Mg3ZnO4 (P4/mmm); MACE-MPA-0 (machine-learned potential); volume per atom 9.8 Å³/atom
Nb3MoCrN5 (P3m1), at 3 gigapascals; GGA-PBEsol; volume per atom 9.9 Å³/atom
Er3Ni7B2 (P6_3/mmc); GGA-PBE; volume per atom 13.0 Å³/atom [lab value: volume = 13.11 Å³/atom (diffraction)]
KHg2 (Imma); PET-MAD-S 1.6 (machine-learned potential); volume per atom 31.7 Å³/atom [lab value: volume = 30.55 Å³/atom (diffraction)]
Ce2MnN2Cl2 (I4/mmm); MACE-MPA-0 (machine-learned potential); volume per atom 17.3 Å³/atom
GeSi2N4 (P21/m); PET-OMAD-S (machine-learned potential); volume per atom 11.1 Å³/atom
GaSc2N3 (P3m1); PET-OMAD-S (machine-learned potential); volume per atom 13.3 Å³/atom
Sn3SiO8 (R-3), (0001) in-plane biaxial strain of +2.4%; rigid-ion Morse (force field); volume per atom 10.7 Å³/atom
GaAlNAs (P3m1); GGA-PBEsol; volume per atom 16.5 Å³/atom
IrPt2NiSi4 (Pm), (100) in-plane biaxial strain of -0.75%; GGA-PBE; volume per atom 14.3 Å³/atom
Pt2CuTi (P4/mmm), at 16 GPa; PET-OMat-S (machine-learned potential); volume per atom 13.6 Å³/atom
Fe3Pt2Ni3 (Pmmm), (010) in-plane biaxial strain of -0.5%; EAM (force field); volume per atom 11.6 Å³/atom
Nb2N (P-3m1); PET-MAD-S 1.6 (machine-learned potential); volume per atom 13.7 Å³/atom
Zr3PtS8 (R-3m), -2% biaxial strain in the (11-20) plane; PET-OMat-S (machine-learned potential); volume per atom 22.0 Å³/atom
BaCaZrTiO6 (F-43m); GGA-PBE; volume per atom 13.4 Å³/atom
IrCoAl2 (P4/mmm); SevenNet-l3i5 (machine-learned potential); volume per atom 12.5 Å³/atom
Nb4C3N (Pm-3m); GGA-PBEsol; volume per atom 10.9 Å³/atom
Nb2CN (Fd-3m); GGA-PBEsol; volume per atom 10.8 Å³/atom
AlVO4 (I-4m2); GGA-PBE; volume per atom 10.4 Å³/atom
MgO (P42/mnm); rigid-ion Morse (force field); volume per atom 12.6 Å³/atom [lab value: MgO (Fm-3m): volume = 9.35 Å³/atom (300 K, diffraction)]
Cu3Co2Ni (P-3m1); r²SCAN; volume per atom 11.3 Å³/atom
GeSi3 (P2_1/m), at 1.5 gigapascals; GGA-PBE; volume per atom 20.8 Å³/atom
MoO3 (Cmcm), at 1 gigapascals; rev-vdW-DF2; volume per atom 12.4 Å³/atom [lab value: MoO3 (Pnma) at ambient pressure: volume = 12.68 Å³/atom (293 K, diffraction)]
ReMoO6 (P4/mmm), at 2.5 gigapascals; PBE+U; volume per atom 13.6 Å³/atom